Calculated properties

DFT-r2SCAN predicts that Fe2P-type Mn2P (P-62m) has a ρ of 6.27 g/cm³, an energy above the lowest-energy combination of other phases of 13 meV atom⁻¹, a cohesive energy of 3.82 eV atom⁻¹ and an electronic density of states at the Fermi level N(EF) of 0.48 per eV per atom. In the lab, it shows a density of 6.32 g/cm³ (Fe2P type).
DFT-r2SCAN gives orthorhombic potassium sulfocyanide (KSCN) (Ima2) a ρ of 1.84 g/cm³, an energy above the lowest-energy combination of other phases of 55 meV atom⁻¹ and a cohesive energy of 4.56 eV atom⁻¹. Experimentally, KSCN (orthorhombic, Pbcm) has a density of 1.886 g/cm³ (287 K).
r2SCAN+rVV10 predicts that trigonal TaLuC (P3m1) has a cell volume per atom of 16.1 Å³ per atom.
r2SCAN+rVV10 predicts that TlSnCl3 (Cmc21) has a ρ of 4.86 g/cm³, an energy above the lowest-energy combination of other phases of 30 meV atom⁻¹ and a cohesive energy of 3.16 eV atom⁻¹.
the Bethe-Salpeter equation (on r2SCAN's bands) gives BiAsO4 (I41/amd) (gap: HSE06) a lowest singlet exciton binding energy from the Bethe–Salpeter equation of 0.478 eV, an energy of the first bright exciton relative to the lowest singlet exciton of 0.000 meV, a total oscillator strength per unit volume of the lowest-energy bright exciton of 7.35 per nm³, a lowest bright exciton oscillator strength for optimally polarised light of 11.0 per nm³ and an E(S1) − E(T1) of 233.2 meV.
DFT-r2SCAN predicts that monoclinic MoVS₃ (P2₁/m) has a cell volume per atom of 16.8 Å³ per atom.
DFT-r2SCAN predicts that rhombohedral ordered Cs₀.₅Rb₀.₂₅K₀.₂₅Br (R3̄m) has an E_form of -2.00 eV atom⁻¹.
BSE on r2SCAN predicts that rhombohedral oxonium nitrate ((H₃O)NO₃) (R3) has a N K-edge linear dichroism of 21.730 Mb and a Bethe-Salpeter exciton binding energy Eb of the first N 1s absorption peak of 7.1 eV.
DFT-PBEsol predicts that ZrBeP (P4/nmm) has an E_form of -0.76 eV atom⁻¹.
an independent-particle absorption spectrum (r2SCAN, shifted to HSE06's gap) gives CuAlSi2As4 (I-4) (gap: HSE06, wavelength: 589, thickness: 500) a calculated absorption onset relative to the band gap of 0.46 eV, a polarization-dependent absorption edge shift of 0.08 eV, an α(589 nm) of 2.79 per μm, a photovoltaic efficiency limit for an absorber thickness of 500 nm of 19.1 %, a refractive index at 589 nm of 4.08 and a Δn at 589 nm of 0.105.
r2SCAN+rVV10 gives cubic bismuth monotelluride (BiTe) (Fm3̄m) an E_form of -0.07 eV atom⁻¹. Experimentally, BiTe (P-3m1) has a formation enthalpy of -34 kJ/mol (298 K, EMF of concentration cells).
DFT-r2SCAN gives rhombohedral YLi₂IO₆ (R3̄) a ρ of 4.68 g/cm³, an energy above the lowest-energy combination of other phases of -9 meV atom⁻¹ and a cohesive energy of 4.47 eV atom⁻¹.
DFT-r2SCAN predicts that monoclinic Ru₃TcGe₄ (P2₁) has an E_form of -0.24 eV atom⁻¹.
r2SCAN+rVV10 predicts that cubic sodium tetrathioantimonate has a calculated bandgap of 2.38 eV.
a learned potential, quasi-harmonic to first order, on a structure that the potential relaxed and DFT didn't predicts that monoclinic MnNi₃O₄ (C2/m) has an αL (directional avg., 300 K, ML potential) of 9.8 ppm/°C, a linear thermal expansivity α averaged over 300–1000 K with a machine-learned force field of 11.4 ppm/°C, a mean Grüneisen constant at 300 K using a machine-learned force field of 1.61 and a thermal pressure coefficient at 300 K from a machine-learning potential of 5.74 MPa/K.
DFT-r2SCAN predicts that trigonal PtK₂C₆Sb₂ (P3̄m1) has a 300 K resistivity of 8-nm-wide square nanowires calculated with the r²SCAN functional of 30.5 uOhm cm.